Simulation summary

ordered PtSi0.75Ge0.25 (Pm) by PET-OMAD-S (machine-learned potential) => atomic volume 15.2 Å^3/atom
C3GeSi4 (Pmm2) by PBEsol => atomic volume 12.2 Å^3/atom
Hg4MgS4Se (R3m) by CHGNet 0.3.0 (machine-learned potential) => atomic volume 27.0 Å^3/atom
Ga4InP3Sb2 (Cm) by GAM => atomic volume 25.8 Å^3/atom
PS2Ti2 (C2/m) by BEEF-vdW => atomic volume 18.7 Å^3/atom
PdPt3 (I4/mmm), +1.5% isotropic strain within the (001) plane by HSE06 => atomic volume 15.1 Å^3/atom
KNa2O4V (I-42m), external pressure of 2.5 GPa by PBEsol => atomic volume 14.2 Å^3/atom
CsCl-type MgO by PET-MAD-S 1.6 (machine-learned potential) => atomic volume 9.0 Å^3/atom; vs experimental value: MgO (Fm-3m): volume = 9.35 Å³/atom (300 K, diffraction)
AgAlCu2 (I4/mmm) by r2SCAN+rVV10 => atomic volume 13.5 Å^3/atom
BaO6S2Sr (R-3) by PBEsol => atomic volume 16.8 Å^3/atom
Mg3STe2 (P-3m1) by vdW-DF-cx => atomic volume 23.1 Å^3/atom
Si2Zr (P2_1/m) by PBEsol => atomic volume 16.3 Å^3/atom; vs experimental value: Si2Zr (Cmcm): volume = 16.71 Å³/atom (diffraction)